LiMnSb [P4/nmm], sulfur-on-antimony substitution (SSb), 1-in-8 replacement; SOGGA (remark: doubtful: it includes the strain energy of another functional's geometry); energy of substitution -1.0 eV
copper germanide [P63/mmc]; PBEsol+D3(BJ); electronic density of states near the Fermi level (within about 0.2 eV) 0.278 states/eV per atom
m-lanthanum niobate, phosphorus-on-oxygen substitution (PO) (site 2 of 2), 1-in-16 replacement; PBE0; theoretical HOMO-LUMO energy gap ΔE_HL 2.326 eV; net spin magnetic moment per cell 1 Bohr magnetons; highest spin magnetic moment among all atomic sites 0.413 Bohr magnetons
Ti4Ru5Ge(1 1 0) surface [P4/mmm], 8.6 Å thick film; rev-vdW-DF2 (remark: doubtful); electronic density of states near the Fermi level (within about 0.2 eV) 0.587 states/eV per atom
TaIr7 [Fm-3m], neutral tantalum vacancy (VTa), 32-atom cell, Ir-rich growth conditions; OFR2 (remark: doubtful: it includes the strain energy of another functional's geometry); formation energy 0.9 eV
Cr4NiGaS8 [F-43m]; r2SCAN meta-GGA; electronic density of states near the Fermi level (within about 0.4 eV) 0.248 states/eV per atom; near-E_F spin polarization -82.09 %; highest spin magnetic moment among all atomic sites 2.873 Bohr magnetons
CrIrGa2(1 1 0) surface [Fm-3m], 10.7 Å thick film; DFT (PBEsol); electronic density of states near the Fermi level (within about 0.2 eV) 0.433 states/eV per atom; near-E_F spin polarization -5.09 %; highest spin magnetic moment among all atomic sites 3.153 Bohr magnetons
Y5CuIn4 [P4/mmm]; HSE06 hybrid DFT; theoretical band-gap energy 0.0 eV
Ba2VO4 [P21/c]; r2SCAN meta-GGA; a-axis lattice constant 6.124 Å; b-axis lattice constant 7.689 Å; lattice parameter c 11.64 Å; lattice angle β of the conventional cell 118.0 degrees; vs measured: a = 6.019 Å (powder, Guinier XRD, on the paper's own axes)
YGaAl2 [P4/mmm]; r2SCAN meta-GGA; electronic density of states near the Fermi level (within about 0.4 eV) 0.322 states/eV per atom
tantalum diarsenide(0 0 1) surface [I4/mmm], 8.5 Å thick film; r2SCAN+SOC; electronic density of states near the Fermi level (within about 0.2 eV) 0.496 states/eV per atom
Cd5S3Te2 [Cm]; N12; theoretical HOMO-LUMO energy gap ΔE_HL 0.024 eV
MnAsSe4 [P-1]; mBEEF; electronic density of states near the Fermi level (within about 0.4 eV) 0.290 states/eV per atom; near-E_F spin polarization 8.38 %; highest spin magnetic moment among all atomic sites 3.222 Bohr magnetons
Ti3PdNi3P4 [Pm]; PBEsol+DMFT; maximum dynamically screened moment of a d shell in the paramagnetic state 0.088 Bohr magnetons; largest equal-time local magnetic moment of any d shell 1.610 Bohr magnetons; quasiparticle mass enhancement factor m*/m_b 1.185
Magnéli phase Ti6O11 [P-1]; r2SCAN meta-GGA; electronic density of states near the Fermi level (within about 0.4 eV) 0.427 states/eV per atom; near-E_F spin polarization 52.95 %; highest spin magnetic moment among all atomic sites 0.389 Bohr magnetons
BaCu4Se3 [Cmcm], arsenic-on-selenium substitution (AsSe) (6-fold site), 1-in-12 replacement; PET-OMAD-S (machine-learned potential); energy of substitution 0.7 eV